Ge3C (space group R3m), -2.25% uniaxial strain along [11-20]; r²SCAN; cell parameter a: 3.628 Å; cell parameter along the c axis: 18.18 Å; density: 5.614 g/cc; average nearest-neighbour interatomic distance: 2.113 Å; shortest bond length from C to its first coordination sphere: 1.992 Å; longest C–neighbour distance in the first coordination sphere: 2.194 Å
Na2SrPbBr6 (space group R3); r²SCAN; cell parameter a: 7.566 Å; cell parameter along the c axis: 20.35 Å; density: 4.050 g/cc; average nearest-neighbour interatomic distance: 2.949 Å
Na$_2$HgSiS$_4$ (space group I$\bar{4}$2m), -1.5% uniaxial deformation along [110]; HSE; cell parameter a: 5.498 Å; cell parameter along the c axis: 12.82 Å; density: 3.454 g/cc; average nearest-neighbour interatomic distance: 2.332 Å; shortest bond length from Na to its first coordination sphere: 2.718 Å; longest Na–neighbour distance in the first coordination sphere: 2.720 Å
Zr3N2 (space group R-3c); r²SCAN; cell parameter a: 5.647 Å; cell parameter along the c axis: 15.71 Å; density: 6.928 g/cc; average nearest-neighbour interatomic distance: 2.267 Å
HgGaAlS$_3$Se (space group P1), under biaxial strain of -1% in the (010) plane; r²SCAN; cell parameter a: 5.566 Å; cell length b: 5.726 Å; cell parameter along the c axis: 6.413 Å; density: 4.799 g/cc; average nearest-neighbour interatomic distance: 2.324 Å; shortest bond length from Hg to its first coordination sphere: 2.559 Å
AuSn$_2$ (space group R$\bar{3}$m); r²SCAN; cell parameter a: 4.657 Å; cell parameter along the c axis: 12.13 Å; density: 9.503 g/cc; average nearest-neighbour interatomic distance: 2.896 Å; shortest bond length from Sn to its first coordination sphere: 2.896 Å; longest Sn–neighbour distance in the first coordination sphere: 3.445 Å; vs observed: AuSn2 (ε, orthorhombic, Pbca): density = 10.07 g/cm³
Ga$_4$BP$_5$ (space group I$\bar{4}$m2); r²SCAN; cell parameter a: 3.706 Å; cell parameter along the c axis: 26.78 Å; density: 4.014 g/cc; average nearest-neighbour interatomic distance: 2.268 Å
MgZn4SSe4 (space group R3m); r²SCAN; cell parameter a: 4.000 Å; cell parameter along the c axis: 49.23 Å; density: 4.628 g/cc; average nearest-neighbour interatomic distance: 2.428 Å
RbPbSbCl6 (space group P312); HSE; cell parameter a: 7.302 Å; cell parameter along the c axis: 7.152 Å; density: 3.154 g/cc; average nearest-neighbour interatomic distance: 2.774 Å; avg. distance from Cl to its 2 NNs: 2.789 Å
SrCoSi (space group P4/nmm); r²SCAN; cell parameter a: 3.890 Å; cell parameter along the c axis: 9.091 Å; density: 4.217 g/cc; average nearest-neighbour interatomic distance: 2.556 Å
Mg$_3$Mn$_3$Se$_4$Te$_2$ (space group P3m1); HSE (remark: not the ground state); cell parameter a: 4.316 Å; cell parameter along the c axis: 21.20 Å; density: 3.926 g/cc; average nearest-neighbour interatomic distance: 2.602 Å; shortest bond length from Se to its first coordination sphere: 2.557 Å; longest Se–neighbour distance in the first coordination sphere: 2.614 Å
W$_3$S$_8$O (space group Cmmm); r²SCAN; cell parameter a: 9.103 Å; cell length b: 15.69 Å; cell parameter along the c axis: 4.422 Å; density: 4.334 g/cc; average nearest-neighbour interatomic distance: 2.270 Å; shortest bond length from O to its first coordination sphere: 2.211 Å
Cs$_3$TeO$_4$F (space group P$\bar{4}$3m); HSE; cell parameter a: 6.223 Å; density: 4.199 g/cc; average nearest-neighbour interatomic distance: 2.387 Å
La$_2$NiZn (space group Amm2); r²SCAN; cell parameter a: 4.563 Å; cell length b: 3.920 Å; cell parameter along the c axis: 11.43 Å; density: 6.526 g/cc; average nearest-neighbour interatomic distance: 2.786 Å; shortest bond length from Ni to its first coordination sphere: 2.632 Å
Sn2TaSe4Te2 (space group C2/m), +1% biaxial strain in the (001) plane; rVV10; cell parameter a: 14.19 Å; cell length b: 3.858 Å; cell parameter along the c axis: 9.534 Å; density: 6.384 g/cc; average nearest-neighbour interatomic distance: 2.731 Å; shortest bond length from Se to its first coordination sphere: 2.653 Å
chalcopyrite ZnGeAs$_2$; GGA-PBEsol; cell parameter a: 5.655 Å; cell parameter along the c axis: 11.19 Å; density: 5.344 g/cc; average nearest-neighbour interatomic distance: 2.438 Å; vs observed: a = 5.671, c = 11.153 Å (experimental value quoted from earlier work), density = 5.32 g/cm³ (chalcopyrite)